Simulation summary

Zn4SSe2Te in P3m1 | PET-OMat-S (machine-learned potential) | lowest optical phonon frequency at Γ (imaginary shown as negative) 34.67 cm-1
rutile RuO₂, (001)-plane biaxial strain: -1.2% | GFN1-xTB (tight binding) | energy difference ΔE with respect to the unstrained lattice 2.197 meV atom⁻¹ | average in-plane stress (σxx + σyy)/2 (tensile > 0) -3.709 GPa
barium titanium lead oxide Ba₃Ti₂PbO₉ in Cmmm, orthorhombic | r²SCAN+rVV10 (remark: doubtful: it includes the strain energy of another functional's geometry) | formation energy per atom -3.01 eV/atom
willemite-II Si₃N₄, uniaxial strain ε = +2.4% along [111] | PBE (remark: doubtful) | hole effective mass mh* harmonically averaged over directions 1.332 mₑ | energy difference ΔE with respect to the unstrained lattice 8.231 meV atom⁻¹
Ba₃BPO₃ in P6₃/mmc, hexagonal | r²SCAN | theoretical smallest direct gap 2.016 eV
GeSi₃C₄ in P3m1, trigonal, (0001)-plane biaxial strain: -0.75% | PET-MAD-S 1.6 (machine-learned potential) | mean atomic volume 10.6 Å3/atom
LiFe2ZnAs2 in Pmma, +2% biaxial strain in the (001) plane | PBEsol | mean atomic volume 14.3 Å3/atom
GeSb₂Te₄ in R3̄m, rhombohedral | LDA (remark: doubtful: it includes the strain energy of another functional's geometry) | relative energy vs. the I4̄m2 polymorph -12.75 meV atom⁻¹
silver oxide AgO in P4₂/mmc, tetragonal | r²SCAN | lowest optical phonon frequency at Γ (imaginary shown as negative) 115.9 cm-1
SO6I2 in C2/c, +1.5% shear strain between [010] and [100] | PBE+D3(BJ) | energy difference ΔE with respect to the unstrained lattice 0.461 meV atom⁻¹ | τ 0.591 GPa
WSi in Cmmm | PBEsol | θD^el 364.1 K
HfPtS4 in P2/m | PET-OMat-S (machine-learned potential) (remark: doubtful: it includes the strain energy of another functional's geometry) | formation energy per atom -0.88 eV/atom
potassium niobium oxide KNbO₃ in P4mm, tetragonal, uniaxially strained by +2% along [100], zero transverse strain | PBEsol | energy difference ΔE with respect to the unstrained lattice 5.242 meV atom⁻¹ | σ (uniaxial, tension positive) 7.061 GPa
NaMnP in P4/nmm | HSE06 | maximum local spin moment 2.600 μB; vs measured: ordered moment 3.63 μB (for Mn, at 15 K, by neutron diffraction)
Sr-Hf-Zn compound SrHfZn₂ in P4/mmm, tetragonal, uniaxially strained by +2% along [001], zero transverse strain | PBEsol | density of states N(E) averaged over approximately EF ± 0.2 eV 0.597 states/eV per atom | energy difference ΔE with respect to the unstrained lattice 2.280 meV atom⁻¹ | σ (uniaxial, tension positive) 1.932 GPa
CuAlCl₂Br₂ in Cm, monoclinic | PET-MAD-S 1.6+D3(BJ) (machine-learned potential) | formation energy per atom -1.19 eV/atom
In₂Ga₂P₃As in R3m, rhombohedral, uniaxial strain ε = +1.5% along [0001] | r²SCAN | strain averaged over the two transverse directions -0.319 %
rocksalt ZnO in Fm3̄m, cubic, (001)-plane biaxial strain: +3% | rigid-ion Morse (force field) | mean atomic volume 9.4 Å3/atom; vs measured: unstrained ZnO (P63mc): volume 11.90 Å³/atom (298 K, diffraction)
sodium cadmium cobalt fluoride NaCdCoF₆ in P321, trigonal | PBE+U | mean atomic volume 13.6 Å3/atom
K2Si4O9 in P-1, -1.6% uniaxial strain along [100] | PBE | theoretical band-gap energy 4.74 eV
AsNbS4 in P-6m2, on the lattice of SbNbS4 | PBE+D3(BJ) | density of states N(E) averaged over approximately EF ± 0.2 eV 0.812 states/eV per atom
GeSnS₂Se₂, two-dimensional (2D) nanosheet | r²SCAN | ionization energy 6.15 eV
HfZr2NbS8 in Pmm2 | PBEsol | mean atomic volume 19.4 Å3/atom
TiSn₂SSe₅ in P3m1, trigonal | MS2 | theoretical smallest direct gap 0.526 eV